Computed values

At the DFT (LDA) level, ScAl2N3 [I-4m2] shows a volume of 11.3 Å³/atom.
According to Stillinger-Weber (force field), wurtzite ZnSe [P63mc] has a volume of 22.8 Å³/atom. In the lab, it shows a volume of 22.39 Å³/atom (diffraction).
According to MEAM (force field), γ-TiAl [P4/mmm] (+1.5% biaxial strain in the (001) plane) has a volume of 16.7 Å³/atom.
According to DFT (PBEsol), InGaN2 [R-3m] has a volume of 11.0 Å³/atom.
According to EAM (force field), hexagonal close-packed Ag (under 4.5 GPa pressure) has a volume of 16.4 Å³/atom. In the lab, Ag (P63/mmc) at ambient pressure shows a volume of 17.81 Å³/atom (diffraction).
At the DFT (r2SCAN) level, ZrSiC2 [R3m] (at 5 GPa) shows a volume of 13.0 Å³/atom.
According to PET-OMat-S (machine-learned potential), rock-salt NbC [Fm-3m] (+0.8% biaxial strain parallel to (111)) has a volume of 11.5 Å³/atom. As measured, unstrained NbC (Fm-3m) has a volume of 11.16 Å³/atom (diffraction).
According to DFT (PBEsol), Ruddlesden-Popper Sr2TiO4 [I4/mmm] (-1.5% uniaxial strain along [001]) has a volume of 13.3 Å³/atom. As measured, unstrained Sr2TiO4 (I4/mmm) has a volume of 13.58 Å³/atom (diffraction).